According to PBE, orthorhombic AlCu in Pmmn has a maximum first-shell Al–neighbour separation r_max of 2.876 Å.

According to PBE+U, orthorhombic LiCoPO4 in Pnma has a largest single-site spin moment (m_max) of 2.750 μB. In experiments on LiCoPO4 (Pnma), the ordered moment is 3.54 μB (olivine, orthorhombic, single crystal, for Co, 2 K, single-crystal neutron diffraction).

At the HSEsol level, WO3 in Pm-3m (+1.6% biaxial strain in the (110) plane) shows a calculated smallest valence-to-conduction band gap at the same k-point of 2.670 eV. Experimentally, unstrained WO3 (P21/c) has a smallest direct gap of 3.5 eV (direct optical gap, photoelectrochemical).

According to r2SCAN, orthorhombic Hg4Se3Te in Pmm2 has an incompressibility of 47 GPa.